r²SCAN gives P incorporated on the N sublattice (P_N) (next to 2 Hf and 4 Zr) in HfZr3N4 (space group Cmmm, #65) (25% P-doped) a unit-cell parameter a of 6.786 Å, a lattice parameter b of 9.553 Å, a unit-cell parameter c of 3.339 Å, an average of the 6 shortest interatomic distances from the doping site of 2.523 Å and a per-atom volume change ΔV/V_0 of 13.41 %.

GGA-PBEsol gives c-BP a V/N of 12 Å^3/atom. Measurements on it find a volume of 11.77 Å³/atom (diffraction).

rSCAN predicts that Ag4SeTe (space group Pc, #7) has a computed energy separation between the highest filled and lowest empty states of 0.188 eV.

GGA-PBEsol predicts that Cd3SSe2 (space group R3, #146) has a heat of formation of -0.6 eV atom⁻¹.

PBE+D3(BJ) gives a 2D sheet of InOCl (space group Pmmn, #59) (2-layer slab) a m_e* of 0.34 m0.

GGA-PBEsol predicts that a neutral Ga vacancy (V_Ga) (site 3 of 3) in Ga5AlSb6 (space group P2, #3) (24-atom host supercell, chemical potentials taken from the elemental phases) has a ΔE_f of 2.1 eV.

MACE-MPA-0 (machine-learned potential) gives Ba2SrSn3O9 (space group P-3m1, #164) a shear modulus (VRH average) of 83.12 GPa, an aggregate Young's modulus Y (VRH) of 206.8 GPa, a Γ-point frequency of the computational cell's topmost phonon branch of 710.3 cm^-1 and a ΔH_mix relative to BaSnO3 (Pm-3m) and SrSnO3 (Pm-3m) of 1.737 meV per atom.

DFT-LDA predicts that PdAu2 (001) (space group Cmcm, #63) (d_slab = 4.1 Å) (remark: doubtful) has a density of states within about 0.2 eV of the Fermi energy of 0.494 states/eV per atom.

r²SCAN gives a neutral Sn vacancy (V_Sn) in SnGe3 (space group P3m1, #156) (Ge-rich limit, 36-atom supercell) a ΔE_f of 2.6 eV.

MACE-MPA-0 (machine-learned potential) predicts that a neutral Mg-on-Sn antisite (Mg_Sn) (site 1 of 2) in MgCdSn2O6 (space group R3, #146) (40-atom host supercell, chemical potentials taken from the elemental phases) has a ΔE_f of 0.9 eV.

BLYP predicts that a (10-11) surface slab of In (t ≈ 12 Å, outermost In atoms replaced with Sb) has an E_vac − E_F of 4.0 eV.

WC gives CdMgZn2S3Se (space group Cm, #8) a m_e* of 0.16 m0.